Calculated properties

With DFT-r2SCAN, we obtain for a (001)-oriented surface of Rb2UO2Cl4·2H2O (No. 2) (terminated by H (out of ClH) over OH, Cl (out of ClH) and Rb) a direction-averaged surface stress (tensile positive) of 0.0 N/m. Calculations on a (001)-oriented surface of NiSnTe (No. 31) (terminated by Te over Sn) with DFT-r2SCAN yield a work function of 4.66 eV. Calculations on C at the P position (C(P)) in chalcopyrite MgGeP2 with r2SCAN with HSE06 band edges yield a no. of unpaired e⁻ (charge 0) of 1 and a no. of unpaired e⁻ (charge -1) of 0.00. Calculations on a (22-3)-oriented surface of Ca2W3O8 (No. 8) (terminated by Ca2WO4 (out of Ca2W3O8) over Ca2W3O8, from the bulk band edges) with r2SCAN+U yield an electron affinity (EA) of 2.15 eV. Calculations on Co at the Li position (Co(Li)) in Li4Ta3NbO12 (No. 146) (Wyckoff position 3a (0, 0, 0.75)) with DFT-HSE06 (remark: further charges may be stable) yield a (0/1+) level relative to the valence band maximum of 4.41 eV and a (0/1+) level's depth below the conduction band minimum of 0.77 eV. Calculations on La on Hg's site in HgCd2SeS2 (Cmc21) (in the growth that favours it most) with r2SCAN+rVV10 with HSE06 band edges yield a defect formation energy with EF halfway between the VBM and CBM of 0.76 eV. With DFT-r2SCAN, we obtain for sillenite-type Bi12TiO20 a volume of 16.2 Å³ per atom. Experiment gives Bi12TiO20 (I23) a volume of 16.09 Å³/atom (293 K, diffraction). Calculations on a (103)-oriented surface of Mg2NiO3 (No. 71) (terminated by Mg2NiO3 over Mg2NiO3) with r2SCAN+U yield a Ni magnetic moment (topmost sites, within atomic spheres) of 1.66 μ_B. Calculations on a (010)-oriented surface of GdAl (No. 57) (terminated by Gd over Al) with DFT-r2SCAN yield a work function of 3.01 eV. Calculations on a (103)-oriented surface of CaNi2As2 (No. 139) (terminated by Ni over As) with DFT-r2SCAN yield a work function of 4.02 eV. With DFT-HSE06, we obtain for the complex formed by an interstitial H atom and La at the Hf position (H(i)–La(Hf)) in hafnon (HfSiO4) a (1+/2+) level relative to the valence band maximum of 0.20 eV, a (1+/2+) level's depth below the conduction band minimum of 7.04 eV, a (0/1+) level relative to the valence band maximum of 0.27 eV, a (0/1+) level's depth below the conduction band minimum of 6.97 eV, a (2-/0) level relative to the valence band maximum of 5.03 eV and a (2-/0) level's depth below the conduction band minimum of 2.21 eV. Calculations on an O-site vacancy (V(O)) in Mg4ZnO5 (No. 12) (Wyck. 4i, x/a = 0.4, y/b = 0, z/c = 0.1) with r2SCAN with HSE06 band edges (remark: further charges may be stable) yield an emission FWHM at room temperature for electron capture in charge state +2 of 0.69 eV.